compound	space group	case	experiment	theory	remark	result
Li$_{2}$CdZnSb$_{2}$	R3m, rhombohedral	-	-	M06-SX	-	calculated smallest direct gap 1.109 eV
La$_{2}$Cu$_{2}$GeSn	P-6m2, hexagonal	-	-	GGA-PBEsol	doubtful: the average over energy may be far from the value at the Fermi level itself, and can even change the other way	density of states within about 0.2 eV of the Fermi level 0.400 states/eV per atom
Cu$_{7}$In	Fm-3m, cubic	at the lattice parameters of Pt$_{7}$In	-	r²SCAN	-	density of states within about 0.2 eV of the Fermi level 0.247 states/eV per atom
GaAsO$_{4}$ (gallium arsenate)	I4$_{1}$/amd, tetragonal	-	-	r²SCAN+D3(BJ)	-	mean electronic relative permittivity 3.941; long-wavelength refractive index (mean over directions) 1.985; birefringence (extraordinary less ordinary index) 0.140
ordered Ge$_{2.5}$Sn$_{0.5}$N$_{4}$	R-3m, rhombohedral	-	-	r²SCAN	-	energy of formation 0.0 eV per atom
Al$_{4}$CO$_{4}$ (aluminum tetraoxycarbide)	Cmc2$_{1}$, orthorhombic	ε = +2% along [010], all other strain components zero	-	GGA-PBEsol	-	energy relative to the unstrained cell 2.533 meV/atom; uniaxial stress, positive in tension 3.234 GPa
AlSbSiSe	P3m1, trigonal	-	-	r²SCAN+D3(BJ)	-	density 3.937 g/cm³; mean distance to the nearest neighbour 2.465 Å; lattice constant a 3.894 Å; mean distance from the Sb site to its 3 nearest neighbours 2.571 Å
MgAlInSe4	Imma	-	-	r²SCAN+D3(BJ)	doubtful	hole mass (harmonic mean over directions) 0.694 m_e
LuSbO$_{4}$	I4$_{1}$/a, tetragonal	-	-	HSE	-	density 8.230 g/cm³; mean distance to the nearest neighbour 1.955 Å; lattice constant a 5.151 Å; lattice constant c 10.97 Å; mean distance from the Lu site to its 8 nearest neighbours 2.324 Å
Sn6SiO8	F-43m	-	-	LAK	-	median energy of the optical transitions 5.342 eV
InGa$_{5}$N$_{6}$	P3m1, trigonal	-	-	GGA-PBEsol	-	calculated band gap 0.7 eV
SnPbHgO$_{2}$Cl$_{2}$	Cm, monoclinic	-	-	HSE	-	calculated band gap 2.9 eV
Ga$_{3}$BN$_{2}$P$_{2}$	P-4m2, tetragonal	-	-	r²SCAN	-	lowest optical phonon at the zone centre (negative if imaginary) 123.1 cm⁻¹; mean lattice thermal conductivity at 300 K 68.50 W/(m K); lattice thermal conductivity across the c axis at 300 K 79.29 W/(m K); mean lattice thermal conductivity at 300 K with a single isotope of each element 74.83 W/(m K)
CuHg$_{2}$GaSe$_{3}$S	Cm, monoclinic	-	-	PET-OMat-S (machine-learned potential)	-	bulk modulus 51 GPa
Lu$_{2}$BrClI$_{4}$	Pm, monoclinic	-	-	HSE06+D3(BJ)	-	energy of formation -2.0 eV per atom
NbTaC	P2$_{1}$/m, monoclinic	-	-	SevenNet-0 (machine-learned potential)	-	energy of formation -0.6 eV per atom
AsNO	P3$_{2}$, trigonal	-	-	MS1	-	energy of formation -0.1 eV per atom
AuGaS$_{2}$	R-3m, rhombohedral	at the lattice parameters of AuAlS$_{2}$	-	AK13	-	calculated band gap 1.7 eV
SiO$_{2}$ (silica)	C2, monoclinic	biaxial ε$_{∥}$ = -1.6%, (010) plane	unstrained SiO2 (phase not stated): band gap 9.0 eV (indirect)	GW (G0W0@HSE06)	-	calculated band gap 9.3 eV
V$_{4}$PdSi$_{5}$	P4/mmm, tetragonal	-	-	vdW-DF-C09	doubtful: it includes the strain energy of another functional's geometry	energy of formation -0.3 eV per atom
Pt$_{2}$CoAl$_{3}$	P4/mmm, tetragonal	+0.75% uniaxial deformation along [110]	-	GGA-PBEsol	-	volume 13 Å³ per atom
HfNb2Mo	Immm	-	-	GGA-PBEsol	-	resistivity at 300 K 19 μΩ cm
Lu5YO9	P31m	-	-	r²SCAN	-	mean electron mass 0.44 electron masses
CsBrF2	Pnnm	+0.5% biaxial strain in the (010) plane	-	SevenNet-0 (machine-learned potential)	doubtful: it relaxed to a cell whose proportions differ from the given one's by over 8%	energy relative to the unstrained cell 0.089 meV/atom; mean in-plane stress, positive in tension 0.097 GPa
Ga$_{3}$AlP$_{2}$As$_{2}$	P3m1, trigonal	-	-	r²SCAN	-	lattice constant a 3.922 Å; lattice constant c 12.93 Å; density 4.318 g/cm³; mean distance to the nearest neighbour 2.390 Å; shortest distance from Al to its first shell of neighbours 2.388 Å; longest distance from Al to its first shell of neighbours 2.465 Å
Ba$_{2}$SrRe$_{2}$O$_{8}$	R-3m, rhombohedral	-	-	r²SCAN	not the ground state	volume 17 Å³ per atom
VTa$_{2}$Nb$_{2}$	C2/m, monoclinic	-	-	HSE	-	calculated band gap 0.0 eV
CdAsP	C2, monoclinic	-	-	HSE	-	calculated band gap 1.2 eV
ScHfMo$_{4}$	F-43m, cubic	-	-	WC	-	density of states within about 0.2 eV of the Fermi level 0.736 states/eV per atom
rutile SnO2	P42/mnm	+1.5% biaxial strain in the (100) plane	unstrained SnO2 (P42/mnm): volume 11.92 Å³/atom (diffraction)	WC	-	volume 12 Å³ per atom
ScCd2	P6/mmm	on the lattice of YCd2	-	BEEF-vdW	-	density of states within about 0.2 eV of the Fermi level 0.978 states/eV per atom; mean Fermi velocity 4.096 10⁵ m/s
Sr$_{2}$ZnNAs	P2$_{1}$/m, monoclinic	-	-	HSE	-	calculated smallest direct gap 1.610 eV